We ran PBEsol on tetragonal VMgPCl (P4/mmm) and found that its largest local magnetic moment (spin contribution) is 2.508 μB.
We ran PBEsol on rhombohedral Ni<sub>3</sub>Co<sub>3</sub>FeMn (R-3m) (+1.6% biaxial strain in the (0001) plane) and found that its strain along the (0001) plane normal is -0.681 %.
When Ba2As2O5 (P21/c) is calculated with PBE, the mean distance between the arsenic site and the 4 closest atoms is 2.113 Å.
We ran CHGNet 0.3.0 (machine-learned potential) on HfZrPdPtSi2 (Pmc21) (-0.8% biaxial strain in the (010) plane) and found that its total energy per atom referenced to zero strain is 0.500 meV per atom and its average in-plane normal stress (+ tensile, − compressive) is -0.631 GPa.
When CsCl-type LaHg (Pm-3m) is calculated with PBE, the ρ is 9.385 g/cm^3, the average distance from each atom to its closest neighbor is 3.392 Å, the unit-cell parameter a is 3.916 Å and the mean distance between the lanthanum site and the 8 closest atoms is 3.392 Å. In the lab, it shows a = 3.864 Å (CsCl type).
We ran GW (G₀W₀@PBE) on wurtzite ZnS (P63mc) and found that its calculated E<sub>g</sub> is 3.2 eV. Experiment gives it a band gap of 3.91 eV (2H, 2 K, gap at Gamma).
When Sc2CoSiN4 (P-6m2) is calculated with PET-OMat-S (machine-learned potential), the mean atomic volume is 12 Å³/atom.
We ran PET-MAD-S 1.6 (machine-learned potential) on orthorhombic CaSbI (Fmmm) and found that its lowest optical-branch frequency at the BZ center (negative for an imaginary mode) is 50.00 cm^-1.
We ran LAK on tetragonal ordered Ca<sub>0.5</sub>Sr<sub>0.5</sub>SnO<sub>3</sub> (P4/mmm) (remark: doubtful: it includes the strain energy of another functional's geometry) and found that its enthalpy of formation is -2.5 eV per atom.
When trigonal ordered Y<sub>3</sub>Ga<sub>0.5</sub>Al<sub>0.5</sub>N<sub>4</sub> (P3m1) is calculated with HSE06@PBE, the calculated smallest valence-to-conduction band gap at the same k-point is 2.143 eV.
When CaF2-type CoSi<sub>2</sub> (+3% uniaxial strain along [110], other dimensions held) is calculated with GFN1-xTB (tight binding), the lowest optical-branch frequency at the BZ center (negative for an imaginary mode) is 263.4 cm^-1.
When tetragonal PdPtSi (I-4m2) is calculated with r²SCAN, the calculated E<sub>g</sub> is 0.0 eV.
When cubic TiSrO<sub>3</sub> (Pm-3m) (+2% uniaxial strain along [110], other dimensions held) is calculated with GW (G₀W₀@PBE), the calculated smallest valence-to-conduction band gap at the same k-point is 3.554 eV. In experiments on unstrained TiSrO3 (perovskite, Pm-3m), the smallest direct gap is 3.75 eV (ellipsometry).
When tetragonal ordered Ge<sub>2.5</sub>Si<sub>0.5</sub>N<sub>4</sub> (I-4) (-3% biaxial strain in the (001) plane) is calculated with PBE, the strain along the (001) plane normal is 3.333 %.
When tetragonal TiCaO<sub>2</sub>Te (P4/mmm) is calculated with PBE (remark: without LO-TO splitting), the highest optical phonon frequency at Γ is 356 cm^-1.
When orthorhombic Ti<sub>4</sub>CN<sub>3</sub> (Pmmm) is calculated with PBE, the electronic DOS in a window of about ±0.2 eV centered on the Fermi energy is 0.391 states/eV per atom.
When cubic Pb<sub>3</sub>La (Pm-3m) (on the lattice of LaIn3) is calculated with PBEsol, the average distance from each atom to its closest neighbor is 3.327 Å and the mean distance between the lead site and the 12 closest atoms is 3.327 Å.
When tetragonal Hf<sub>2</sub>SnSrO<sub>6</sub> (P4/mmm) is calculated with PBEsol, the bulk modulus K is 179 GPa.
When Al2AsSb (P-4m2) (+1% biaxial strain in the (001) plane) is calculated with HSE06, the calculated smallest valence-to-conduction band gap at the same k-point is 1.378 eV.
We ran PBEsol on beta-AlLi (Fd-3m) (remark: doubtful) and found that its mean atomic volume is 16 Å³/atom.
We ran r²SCAN on trigonal Al<sub>3</sub>Ag<sub>2</sub>Co (P3m1) (spins ferromagnetic) and found that its net magnetic moment μ is 0.0 Bohr magnetons per atom.
When CaCu5-type Co<sub>5</sub>Y (-1.5% biaxial strain in the (0001) plane) is calculated with PBEsol, the net magnetic moment μ is 1.1 Bohr magnetons per atom. Experimentally, Co5Y (P6/mmm) has a net moment of 1.4 μB/atom (at 4 K, by SQUID magnetometry, on a single crystal).
We ran RPBE on tetragonal Pb<sub>2</sub>SbF (P4/mmm) and found that its enthalpy of formation is -0.8 eV per atom.
When monoclinic ordered Hf<sub>0.75</sub>Zr<sub>0.25</sub>S<sub>1.5</sub>Se<sub>0.5</sub> (Pm) is calculated with PBE+D3(BJ), the enthalpy of formation is -1.6 eV per atom.
When trigonal RuV<sub>3</sub>CN<sub>3</sub> (P3m1) is calculated with PBEsol, the ρ is 7.239 g/cm^3, the average distance from each atom to its closest neighbor is 2.013 Å, the unit-cell parameter a is 2.763 Å, the length of lattice vector c is 10.68 Å and the mean distance between the vanadium site and the 6 closest atoms is 2.052 Å.
We ran PBEsol on NbWMo2Ge8 (Pmmm) (-1% uniaxial strain along [100]) and found that its mean atomic volume is 15 Å³/atom.
When rhombohedral ScInO<sub>3</sub> (R3c) (on the lattice of GaScO3) is calculated with LDA, the calculated smallest valence-to-conduction band gap at the same k-point is 3.586 eV.
When trigonal ordered GaP<sub>0.5</sub>As<sub>0.5</sub> (P3m1) is calculated with PET-OMAD-S+D3(BJ) (machine-learned potential), the Hill-averaged shear modulus G<sub>H</sub> is 40.77 GPa, the Hill Young's modulus E<sub>H</sub> is 104.1 GPa, the elastic constant C<sub>11</sub> is 137.7 GPa, the elastic constant C<sub>12</sub> is 58.47 GPa, the elastic constant C<sub>13</sub> is 35.60 GPa and the elastic constant C<sub>33</sub> is 164.6 GPa.
We ran PBE+D3(BJ) on trigonal ReMoS<sub>4</sub> (P-3m1) (at 2 GPa) and found that its mean atomic volume is 16 Å³/atom.
We ran r2SCAN+D3(BJ) on rhombohedral La<sub>2</sub>GeCl<sub>2</sub> (R-3m) and found that its conduction-band effective mass is 0.42 m_e.
We ran PBE on T′-praseodymium cuprate and found that its mean atomic volume is 13 Å³/atom. In experiments on it, the volume is 13.69 Å³/atom (diffraction).
When tetragonal MnGe<sub>4</sub>Se<sub>2</sub>Te<sub>3</sub> (I4mm) is calculated with PET-OMat-S (machine-learned potential) (remark: without LO-TO splitting), the highest optical phonon frequency at Γ is 180 cm^-1.